DFT results

| Crystal | Symmetry | System | Theory | Volume [Å³ per atom] | measured |
|---|---|---|---|---|---|
| CdZnS2 | P3m1 | - | PET-OMat-S (machine-learned potential) | 23 | - |
| wurtzite GaN | P63mc | - | revPBE | 12 | volume 11.52 Å³/atom (diffraction) |
| HfSn3O6 | P4/mmm | at 4 GPa | revTPSS | 13 | - |
| tin dioxide (SnO₂) | Pccn | - | DFT (r2SCAN) | 18 | SnO2 (P42/mnm): volume 11.92 Å³/atom (diffraction) |
| BaMgSe₂ | R3̄m | at 2 GPa | PBE+D4 | 26 | - |
| CoTi | R3̄m | - | DFT (PBEsol) | 13 | - |
| Rb2CdSnBr6 | P4/mmm | - | DFT (PBE) | 38 | - |
| CSi₃ | R3m | - | DFT (PBE) | 15 | - |